Hg2Zn4SeTe5 in #156 was studied in DFT (PBEsol) (remark: without LO-TO splitting), where its highest Γ-point phonon frequency equals 216 1/cm. Within r2SCAN meta-GGA, GaAl3Bi4 in #115 (remark: without LO-TO splitting) is found to have a highest Γ-point phonon frequency of 311 1/cm. Within DFT (PBEsol), Be3Zn3S5Se in #156 (under biaxial strain of -2% in the (0001) plane) (remark: without LO-TO splitting) is found to have a highest Γ-point phonon frequency of 629 1/cm. Within SevenNet-0 (machine-learned potential), Au2ScBO4 in I-4 (remark: without LO-TO splitting) is found to have a highest Γ-point phonon frequency of 847 1/cm. RbMg4SbBi2 in #123 (with the lattice vectors of CsMg4SbBi2) was studied in r2SCAN meta-GGA (remark: without LO-TO splitting), where its highest Γ-point phonon frequency equals 264 1/cm. Within CHGNet 0.3.0+D3(BJ) (machine-learned potential), Sb2S2Se in #166 (at p = 4.5 GPa) (remark: doubtful: it relaxed to a cell whose proportions differ from the given one's by over 8%; without LO-TO splitting) is found to have a highest Γ-point phonon frequency of 418 1/cm. NaCdCl3 in #221 was studied in DFT (PBEsol) (remark: without LO-TO splitting), where its highest Γ-point phonon frequency equals 266 1/cm. TlBiSTe in #160 (with the lattice vectors of KBiSTe) was studied in PET-OMAD-S (machine-learned potential) (remark: without LO-TO splitting), where its highest Γ-point phonon frequency equals 179 1/cm. Within PET-OMat-S (machine-learned potential), YCoAl2 in Cmcm (remark: without LO-TO splitting) is found to have a highest Γ-point phonon frequency of 335 1/cm. Within DFT (PBEsol), Rh2O3(II)-type Ga2O3 (under biaxial strain of +1% in the (010) plane) (remark: without LO-TO splitting) is found to have a highest Γ-point phonon frequency of 691 1/cm. Measurements on unstrained Ga2O3 (beta, monoclinic, C2/m) find a highest zone-centre phonon of 767.3 cm⁻¹ (293 K, polarized micro-Raman). Re2SSe3 in #164 was studied in rVV10 (remark: without LO-TO splitting), where its highest Γ-point phonon frequency equals 320 1/cm. Within r2SCAN meta-GGA, Fe5Ir in Cmmm (remark: without LO-TO splitting) is found to have a highest Γ-point phonon frequency of 299 1/cm. Within PET-OMat-S (machine-learned potential), BaSe2S in #113 (-2% axial strain in the [100] direction) (remark: without LO-TO splitting) is found to have a highest Γ-point phonon frequency of 350 1/cm. MgGeO3 in P21/m was studied in PET-OMat-S+D3(BJ) (machine-learned potential) (remark: without LO-TO splitting), where its highest Γ-point phonon frequency equals 836 1/cm. Measurements on MgGeO3 (R-3) find a highest zone-centre phonon of 719 cm⁻¹ (powder, 293 K, Raman spectroscopy). Cu2CdSiSeTe3 in #8 (-3% axial strain in the [100] direction) was studied in DFT (PBEsol) (remark: without LO-TO splitting), where its highest Γ-point phonon frequency equals 370 1/cm. Within rVV10, Tl2Ga2S3Se in #8 (remark: without LO-TO splitting) is found to have a highest Γ-point phonon frequency of 339 1/cm.